DFT results

## Al23Ge6MoO48 (Pm)
DFT-r2SCAN results
calculated electronic band gap: 2.05 eV

## Ba2ScInSe5 (Cmc21, orthorhombic)
DFT-HSE06 results
calculated electronic band gap: 2.19 eV

## RbInAsTe (Cmcm, orthorhombic)
DFT-HSE06 results
calculated electronic band gap: 1.55 eV

## YZnF5 (C2/c, monoclinic)
DD-r2SCANH with spin-orbit coupling results
calculated electronic band gap: 11.26 eV

## Li7YZr2N6 (P-31m, trigonal)
DFT-HSE06 results
calculated electronic band gap: 2.63 eV

## Al12C3N8 (R3m, rhombohedral)
DFT-HSE06 results
calculated electronic band gap: 0.89 eV

## Ba2SrBi6Ta6O27 (Immm, orthorhombic)
DFT-HSE06 results
calculated electronic band gap: 3.58 eV

## V14Mo14O76Te (R3, rhombohedral)
DFT-HSE06 results
calculated electronic band gap: 1.36 eV

## silicon(II) chloride (Cmcm, orthorhombic)
DFT-HSE06 results
calculated electronic band gap: 2.84 eV

## Ba3Pb2O7 (P42/mnm)
DFT-r2SCAN results
calculated electronic band gap: 0.93 eV

## Ca3Fe12Ti16GeO48 (Cm, monoclinic)
r2SCAN+U results
calculated electronic band gap: 1.57 eV

## La7YAl8O24 (Pm-3m)
DFT-HSE06 results
calculated electronic band gap: 4.81 eV

## AcGe2 (P4332)
DFT-r2SCAN results
calculated electronic band gap: 0.00 eV

## Nb6AuTe (Cmcm)
DFT-r2SCAN results
calculated electronic band gap: 0.00 eV

## double perovskite La2MgHfO6
DFT-HSE06 results
calculated electronic band gap: 6.18 eV

## CaAg4PbBi2Cr16O56 (I4, tetragonal)
DFT-HSE06 results
calculated electronic band gap: 1.67 eV

## AgCuTh2N2Se2 (Pccm)
DFT-HSE06 results
calculated electronic band gap: 1.87 eV

## BaHf15O31 (P1, triclinic)
DFT-HSE06 results
calculated electronic band gap: 4.92 eV

## AlTa4S8 (R3m, rhombohedral)
DFT-HSE06 results
calculated electronic band gap: 0.46 eV

## Mn3Ir7Si6 (R-3m, rhombohedral)
DFT-r2SCAN results
calculated electronic band gap: 0.00 eV

## Cs4SnSe4 (P-43m, cubic)
DFT-HSE06 results
calculated electronic band gap: 2.72 eV

## Ac2AlVO6 (Fm-3m, cubic)
DFT-HSE06 results
calculated electronic band gap: 2.68 eV

## Sr2HfSiO6 (Fm-3m, cubic)
G0W0 with spin-orbit coupling results
calculated electronic band gap: 6.77 eV

## CsAgPt3Se4 (P6/mmm)
DFT-HSE06 results
calculated electronic band gap: 1.39 eV

## Fe5Pt3 (P4/mmm, tetragonal)
DFT-r2SCAN results
calculated electronic band gap: 0.00 eV

## Ni6InTe (P-6m2)
r2SCAN+rVV10 results
calculated electronic band gap: 0.00 eV

## beryllium monoxide (Pm-3n, cubic)
DFT-HSE06 results
calculated electronic band gap: 7.06 eV
measured: BeO (wurtzite, P63mc): band gap 10.6 eV

## Ac2ZnO4 (P42/ncm, tetragonal)
DFT-HSE06 results
calculated electronic band gap: 2.83 eV

## TiAs (Fm-3m)
DFT-r2SCAN results
calculated electronic band gap: 0.00 eV
measured: TiAs (P63/mmc): band gap 0 eV (metallic, no gap)

## ZrTe3O8 (Ia-3)
DFT-HSE06 results
calculated electronic band gap: 5.17 eV

## Ag3CrF6 (R-3, rhombohedral)
DFT-r2SCAN results
calculated electronic band gap: 1.27 eV

## anhydrous magnesium sulfate (I41/amd, tetragonal)
DFT-r2SCAN results
calculated electronic band gap: 6.75 eV